DFT results

At the r²SCAN level, O-site N in Cs₂TeO₂F₄ in C2/m, monoclinic (1 in 8) shows a cell parameter a of 11.00 angstrom, a cell parameter along the b axis of 6.307 angstrom, a lattice parameter c of 5.071 angstrom, a d_avg (doped site to nearest atom) of 1.927 angstrom and a relative change in volume per atom of 0.823 %. According to HSE06, N-site S (4-fold site) in K₂BC₃N₃ in Fdd2, orthorhombic (1 in 12) has a cell parameter a of 10.98 angstrom, a cell parameter along the b axis of 13.59 angstrom, a lattice parameter c of 9.146 angstrom, a d_avg (doped site to nearest atom) of 1.618 angstrom and a relative change in volume per atom of 3.556 %. According to HSE06, S-site O in Ga₂S₂Te in I4₁md, tetragonal (1 in 16) has a cell parameter a of 7.128 angstrom, a lattice parameter c of 10.15 angstrom, a ⟨d⟩ from the doped site to its 3 NNs of 1.926 angstrom and a relative change in volume per atom of -2.241 %. According to r²SCAN, ordered Sn₀.₁₈₇₅Si₀.₃₁₂₅Ge₀.₅ in P3m1, trigonal has a cell parameter a of 4.056 angstrom and a lattice parameter c of 26.89 angstrom. At the r²SCAN level, Na₆P₂SbSe₇ in R3m, rhombohedral (far pair) shows a cell parameter a of 10.38 angstrom, a lattice parameter c of 26.05 angstrom and a shortest Sb···Sb pair distance d_min of 6.393 angstrom. According to r²SCAN, Co-site Ni in Pd₉CoFe₂ in P4/mmm, tetragonal (1 in 4) (remark: doubtful: the run may have ended in a false, metastable or unconverged electronic or spin state) has a cell parameter a of 3.861 angstrom, a lattice parameter c of 11.53 angstrom and a ⟨d⟩ from the doped site to its 12 NNs of 2.732 angstrom. According to GGA-PBEsol, Mn-site Cr in Heusler GaMnCo₂ in Fm-3m, cubic (1 in 8) has a cell parameter a of 5.635 angstrom, a ⟨d⟩ from the doped site to its 8 NNs of 2.422 angstrom and a relative change in volume per atom of 0.103 %. At the r²SCAN level, Pt substituting for Cu in Cu2HgGeSSe3 in Cm (1 in 8) shows a cell parameter a of 8.081 angstrom, a cell parameter along the b axis of 8.087 angstrom, a lattice parameter c of 6.837 angstrom, a ⟨d⟩ from the doped site to its 4 NNs of 2.471 angstrom and a relative change in volume per atom of 0.773 %. At the r²SCAN level, Cr substituting for Ca (11-fold site) in Ca3SiO in Imma (1 in 18) shows a cell parameter a of 6.623 angstrom, a cell parameter along the b axis of 9.221 angstrom, a lattice parameter c of 6.660 angstrom, a ⟨d⟩ from the doped site to its 2 NNs of 2.140 angstrom and a relative change in volume per atom of -1.935 %. At the r²SCAN level, Co-site Ir (next to 6 Co) in CuCo₇Ta₃Ti in P3m1, trigonal (1 in 21) (remark: doubtful) shows a cell parameter a of 4.735 angstrom, a lattice parameter c of 8.019 angstrom, a ⟨d⟩ from the doped site to its 6 NNs of 2.515 angstrom and a relative change in volume per atom of 1.154 %. At the r²SCAN level, Al-site Mg (3-fold site) in Al₅InSr₄Ba in P-6m2, hexagonal (1 in 20) shows a cell parameter a of 5.966 angstrom, a lattice parameter c of 10.91 angstrom, a ⟨d⟩ from the doped site to its 3 NNs of 2.809 angstrom and a relative change in volume per atom of 1.217 %. According to r²SCAN, W-site Mn in Al₅W in P6₃22, hexagonal (1 in 6) has a cell parameter a of 4.853 angstrom, a lattice parameter c of 8.796 angstrom, a ⟨d⟩ from the doped site to its 12 NNs of 2.736 angstrom and a relative change in volume per atom of -1.059 %. At the r²SCAN level, Mo₄W₃Ta₄ in C2/m, monoclinic shows a cell parameter a of 28.71 angstrom, a cell parameter along the b axis of 4.510 angstrom and a lattice parameter c of 2.798 angstrom. At the GGA-PBEsol level, Rh2Co3 in P-6m2 shows a cell parameter a of 2.589 angstrom and a lattice parameter c of 20.43 angstrom. In experiments on WCr2O6 (P42/mnm), a = 4.579 Å (295 K, synchrotron powder XRD). According to r²SCAN, inverse trirutile WCr₂O₆ in P4₂/mnm, tetragonal (remark: not the ground state) has a cell parameter a of 4.578 angstrom and a lattice parameter c of 8.886 angstrom. According to r²SCAN, Si-site Mn in PtHfSi in Pnma, orthorhombic (1 in 8) has a cell parameter a of 6.573 angstrom, a cell parameter along the b axis of 3.901 angstrom, a lattice parameter c of 7.558 angstrom, a ⟨d⟩ from the doped site to its 9 NNs of 2.682 angstrom and a relative change in volume per atom of 0.935 %.